{"formula": "tetragonal TiFePt₂", "sg": "I4/mmm", "xc": "HSE06", "remark": "doubtful: it includes the strain energy of another functional's geometry", "heat of formation [eV per atom]": -0.9}
{"formula": "monoclinic ZrPtSSe₃", "sg": "Pm", "case": "2D sheet, 3 layers", "xc": "PET-OMAD-S+D3(BJ) (machine-learned potential)", "cleaving energy [J m⁻²]": 0.8}
{"formula": "tetragonal Mo₂IrCo", "sg": "P4/mmm", "xc": "PBEsol", "near-Fermi-level density of states (DOS, window half-width ≈ 0.4 eV) [states/eV per atom]": 0.777}
{"formula": "tetragonal Ti₂Au", "sg": "I4/mmm", "case": "neutral gold vacancy, 27-atom cell", "xc": "PBEsol", "near-Fermi-level density of states (DOS, window half-width ≈ 0.4 eV) [states/eV per atom]": 0.782}
{"formula": "monoclinic Sc₃Te₂S₂ (010) surface", "sg": "C2/m", "case": "9.4 Å film", "xc": "PBEsol", "near-Fermi-level density of states (DOS, window half-width ≈ 0.2 eV) [states/eV per atom]": 0.392}
{"formula": "ZrReS4", "sg": "C2/m", "case": "sheet, 1 layer", "xc": "LDA", "remark": "doubtful: the cells may differ in a second way, such as a distortion that only some of them made, so their differences needn't come from the stated change", "computed VBM–CBM gap [eV]": 0.0}
{"formula": "TaSnS4", "sg": "P21/m", "xc": "r²SCAN+rVV10", "computed VBM–CBM gap [eV]": 0.0}
{"formula": "HfTa4C5", "sg": "I4/m", "case": "F substituting for C (next to 2 Hf and 4 Ta), 1 in 15", "xc": "PET-MAD-S 1.6 (machine-learned potential)", "energy of substitution [eV]": -1.9}
{"formula": "hexagonal Ti₄C₃Bi", "sg": "P6₃/mmc", "xc": "LDA", "remark": "doubtful: it includes the strain energy of another functional's geometry", "heat of formation [eV per atom]": -0.8}
{"formula": "monoclinic SrCa₂Cu₂", "sg": "Cc", "case": "neutral copper antisite on the calcium site (3-fold site), 30-atom cell", "xc": "r2SCAN", "mean outward relaxation of the nearest neighbours around the defect [Å]": 0.003, "maximum host-atom displacement Δr_max [Å]": 0.222}
{"formula": "VNi3", "sg": "P63/mmc", "observed": "VNi3 (I4/mmm): volume = 11.14 Å³/atom (diffraction)", "xc": "r2SCAN", "cell volume per atom [A^3/atom]": 11}
{"formula": "monoclinic aluminium oxide (010) surface", "sg": "P2₁/c", "case": "6.0 Å film", "observed": "Al2O3 (phase not stated): mean surface energy = 0.9 J/m²", "xc": "mBEEF", "remark": "doubtful: it includes the strain energy of another functional's geometry", "surface formation energy [J m⁻²]": 1.0}
{"formula": "monoclinic SrPb₂Br₆", "sg": "C2/m", "xc": "HSE06", "computed VBM–CBM gap [eV]": 3.4}
{"formula": "monoclinic HfCl₂Br₂", "sg": "P2/c", "case": "substitutional tellurium impurity at the bromine site, 1 in 12", "xc": "MACE-MPA-0+D3(BJ) (machine-learned potential)", "energy of substitution [eV]": 2.6}
{"formula": "Hf2ZrNi", "sg": "P4/mmm", "xc": "r2SCAN", "cell parameter a [Å]": 3.188, "c lattice constant [Å]": 7.498}
{"formula": "NiAs-type titanium monosulphide", "case": "substitutional zirconium impurity at the titanium site, 1 in 18", "xc": "LDA", "remark": "doubtful: it includes the strain energy of another functional's geometry", "energy of substitution [eV]": 0.1}